## Ir1 Ti2 Zr1 in Ama2
PBEsol results
calculated bandgap energy: 0.00 eV

## Al4 Ir2 La1 Pd1 in R-3m, (10-10) facet, film thickness 3.7 Å
HISS results
calculated bandgap energy: 0.00 eV

## InGaPAs in Pmm2, (100) surface, 10.1 Å film
HISS results
calculated bandgap energy: 1.60 eV

## Al4 Ca1 in I4/mmm, (100) facet, film thickness 8.6 Å
r²SCAN+D4 results
calculated bandgap energy: 0.00 eV

## Cl2 H2 Mg1 O1 in Pnma, (001) facet, film thickness 11.3 Å
HSE12 results
calculated bandgap energy: 4.17 eV

## Ge1 K1 Te3 in P-1, (001) facet, film thickness 13.0 Å
HSEsol+SOC results
calculated bandgap energy: 0.91 eV

## Al2 Cr1, (001)-cut slab, roughly 12 Å in thickness, outermost Al sites occupied by Ga
r²SCAN results
calculated bandgap energy: 0.00 eV

## Al1 In2 Sb3 in Cm, (010) facet, film thickness 5.8 Å
HSE06 results
calculated bandgap energy: 0.00 eV

## Nb1 Si1 Ta1 in Fmmm
HSE06 results
calculated bandgap energy: 0.00 eV

## In4PAs2Sb in I-42m, (100) surface, 12.3 Å film
HISS results
calculated bandgap energy: 0.00 eV

## PbZnTe2 in P3m1
evGW0@r²SCAN results
calculated bandgap energy: 0.96 eV

## F2 Mn1 S6 in C2/m
PBEsol+DMFT results
remark: not the ground state
calculated bandgap energy: 2.19 eV

## YNi2Zn4 in I4/mmm, (101) surface, 11.7 Å film
MS0 results
calculated bandgap energy: 0.00 eV

## Li2PbGeSe4 in I-42m, (100) surface, 6.8 Å film
HSE06 results
calculated bandgap energy: 2.48 eV

## Ge1 Nb2 Si1 W1 in Pmc21
rev-vdW-DF2 results
calculated bandgap energy: 0.00 eV

## RhPt in R-3m
HSE06 results
calculated bandgap energy: 0.00 eV

## Al1 Ga8 Pd6 in R-3
BLYP results
calculated bandgap energy: 0.00 eV

## TiCoCu2 in Fmmm
HSE06 results
calculated bandgap energy: 0.00 eV

## Hf1 Pt1 Si1 in Pnma
HSE06 results
calculated bandgap energy: 0.00 eV

## blossite (Cu2V2O7), (010) facet, film thickness 5.1 Å
WC results
remark: not the ground state
calculated bandgap energy: 0.00 eV
observed: bulk Cu2V2O7 (Fdd2): band gap 2.13 eV (powder, diffuse reflectance)

## Lu2 O5 Zr1, (001)-cut slab, approximately 11 Å thick, indexed in the ordered unit cell, with Sc on the outermost Lu sites
HSE06 results
calculated bandgap energy: 4.97 eV

## O10 Sn2 Ti1 Zn2 Zr1 in Cm
BLYP results
calculated bandgap energy: 2.75 eV

## Cd3 Te5 Zn2 in I-4m2, (100) facet, film thickness 4.5 Å
HSE06 results
calculated bandgap energy: 2.81 eV
observed: Zn0.40Cd0.60Te (alloy, F-43m): band gap 1.84 eV (film, 4.5 K, exciton photoluminescence plus binding energy)

## MgRuO4, (001) film, about 8 Å thick ({101} on the underlying tetragonal axes), with Se for the outermost O
HSE06 results
remark: doubtful
calculated bandgap energy: 0.83 eV